Simulation summary

## Ta₂B (space group #140)
r²SCAN results
cell volume per atom: 13.6 Å³ per atom
experiment: volume 13.56 Å³/atom (diffraction)

## L12 TiRh₃, ε_biax = +2.4% in the (110) plane
LDA results
remark: doubtful: the k-mesh, or the interpolation on it, may be too coarse
D(E) averaged from about 0.2 eV below to about 0.2 eV above E_F: 1.023 states/eV per atom

## KAl₂TaO₆ (space group #148)
LDA results
calculated lowest direct band-gap energy E_dir: 4.384 eV

## Zr₆MnSn₂ (space group #189), P = 6 GPa
SOGGA11 results
cell volume per atom: 21.0 Å³ per atom

## AgCd₂AlS₄ (space group #39)
HSEsol results
calculated bandgap energy: 1.92 eV

## SrAg₃ (space group #166)
PBEsol results
D(E) averaged from about 0.2 eV below to about 0.2 eV above E_F: 0.366 states/eV per atom
mean carrier speed at the Fermi energy: 8.288 10⁵ m/s

## LuCoGe₃ (space group #107)
PBEsol results
crystal density: 8.916 g/cm³
mean nearest-neighbor separation: 2.398 angstrom
unit cell dimension a: 4.176 angstrom
unit-cell edge length c: 9.651 angstrom
avg. NN distance at the Lu site (17 neighbors): 3.191 angstrom

## Zr₃Cr₂C₂N₃ (space group #107)
MS1 results
D(E) averaged from about 0.2 eV below to about 0.2 eV above E_F: 0.206 states/eV per atom
DOS spin polarization near E_F: 26.52 %
largest single-site spin moment (m_max): 2.864 Bohr magnetons

## MnPdSeS₃ (space group #8)
PBEsol+SOC results
net magnetic moment μ: 0.46 μB/atom

## Be2SSe (space group I-42d)
r²SCAN results
remark: doubtful
effective mass of electrons: 0.35 mₑ

## Mg₃Cd₂S₂Te₃ (space group #8)
PET-OMAD-S+D3(BJ) (machine-learned potential) results
remark: without LO-TO splitting
highest phonon wavenumber at q = 0 (without LO–TO splitting): 350 1/cm

## MgSiCl6 (space group R-3)
r²SCAN results
remark: doubtful
orientationally averaged effective hole mass (harmonic average): 1.130 mₑ

## Co₄Pd (space group #166), spin-paired calculation
LDA results
calculated bandgap energy: 0.00 eV

## Hf₅Cr (space group #65)
r²SCAN results
crystal density: 12.88 g/cm³
mean nearest-neighbor separation: 2.807 angstrom
unit cell dimension a: 4.890 angstrom
lattice constant b: 15.11 angstrom
unit-cell edge length c: 3.296 angstrom
average Hf-site bond length (first coordination sphere): 3.155 angstrom

## CaLiBi (space group #129)
PET-OMat-S (machine-learned potential) results
E_form: -0.78 eV per atom

## VMn₂Si (space group #123), ε_biax = +1.5% in the (001) plane
PBEsol results
orbital moment of the most magnetic element: 0.012 Bohr magnetons
strain energy: 6.668 meV atom⁻¹
average in-plane stress (tensile positive): 6.601 GPa

## BaAl₂TiO₆ (space group #123)
SCAN results
calculated lowest direct band-gap energy E_dir: 1.048 eV

## NbRu₄Mo (space group #12)
r²SCAN results
Debye temperature from elastic constants: 373.5 K

## Mg₂Sc₂Co (space group #139), P = 8 GPa
BEEF-vdW results
cell volume per atom: 18.0 Å³ per atom

## C₂N₄O₄Te₃ (space group #15), P = 6 GPa
rVV10 results
remark: doubtful: the cell isn't fully relaxed
D(E) averaged from about 0.4 eV below to about 0.4 eV above E_F: 0.183 states/eV per atom

## C₆H₁₁NSe₅ (space group #1), P = 2 GPa
optB88-vdW results
calculated lowest direct band-gap energy E_dir: 1.395 eV

## AlHf₂NbO₈ (space group #119), ε_biax = -0.8% in the (001) plane
DD-RSH-CAM results
optical absorption threshold at 10 per micron: 6.704 eV
reflectivity at 589 nm: 10.30 %
refractive index n (λ = 589 nm): 1.945
Im(ñ) at 589 nm: 0.000
refractive index n (λ = 193 nm): 2.396
Im(ñ) at 193 nm: 0.084

## Zn₃SnSe₂Te₂ (space group #123)
r²SCAN results
E_form: -0.27 eV per atom

## K₃MnCl₅ (space group #140)
PBEsol results
bulk modulus: 15 GPa